* MgCoTi2O6 in R3: LDA+U magnetic moment per atom 0.30 μB/atom
* Hf1 Si1 Ta1 in P3_212: DFT (r2SCAN) crystallographic density Dx 12.19 g/cm³, mean nearest-neighbour distance 2.785 Å, lattice constant a 5.046 Å, length of lattice vector c 7.180 Å, mean distance d_avg of the 10 nearest atoms from the Hf site 2.874 Å
* BiVTe4 in C2/m: DFT (PBEsol) mean distance d_avg of the 6 nearest atoms from the V site 2.722 Å
* α-germanium(II) telluride in R3m: DFT (PBEsol) volume 26.1 Å3/atom [observed: GeTe (Fm-3m): volume 27.16 Å³/atom (diffraction)]
* Ge1 Hf1 O3 in Pm-3m: MACE-MPA-0 (machine-learned potential) E_form -2.30 eV/atom
* Ca1 Li2 O6 Si2 in R-3: MACE-MPA-0 (machine-learned potential) bulk elastic modulus 36 GPa
* Au6 Cs4 S5 in P31m: HSE06@PBE theoretical smallest valence-to-conduction band gap at the same k-point 3.161 eV
* magnesium manganese(III) oxide (MgMn2O4) in Fddd: WC (remark: doubtful: it includes the strain energy of another functional's geometry) E_form -2.17 eV/atom